{"compound": "ordered Cd0.25Hg0.75Te", "space_group": "I-42m", "method": "DFT-LDA", "remark": "without LO-TO splitting", "highest zone-center phonon frequency [cm-1]": 158}
{"compound": "ordered Sr0.5Ca0.5O", "space_group": "P4/mmm", "method": "r2SCAN meta-GGA", "remark": "without LO-TO splitting", "highest zone-center phonon frequency [cm-1]": 387}
{"compound": "ZnAg2SiSSe3", "space_group": "Cm", "method": "PET-OMat-S (machine-learned potential)", "remark": "without LO-TO splitting", "highest zone-center phonon frequency [cm-1]": 441}
{"compound": "CsRhSe2", "space_group": "R3m", "method": "DFT (PBEsol)", "remark": "without LO-TO splitting", "highest zone-center phonon frequency [cm-1]": 233}
{"compound": "ordered SrRu2Si1.5Ge0.5", "space_group": "Amm2", "system": "at 2.5 GPa", "method": "r2SCAN meta-GGA", "remark": "without LO-TO splitting", "highest zone-center phonon frequency [cm-1]": 421}
{"compound": "GaPd2Y", "space_group": "Fm-3m", "method": "PET-OMAD-S (machine-learned potential)", "remark": "without LO-TO splitting", "highest zone-center phonon frequency [cm-1]": 188}
{"compound": "RhV", "space_group": "Cmmm", "method": "DFT (PBEsol)", "remark": "without LO-TO splitting", "highest zone-center phonon frequency [cm-1]": 310}
{"compound": "LaNbO4", "space_group": "I41/a", "system": "+1.5% uniaxial strain along [001]", "method": "r2SCAN meta-GGA", "remark": "without LO-TO splitting", "highest zone-center phonon frequency [cm-1]": 808, "experiment": "unstrained LaNbO4 (monoclinic fergusonite, C2/c): highest zone-centre phonon 803.4 cm⁻¹ (powder, 300 K, Raman spectroscopy)"}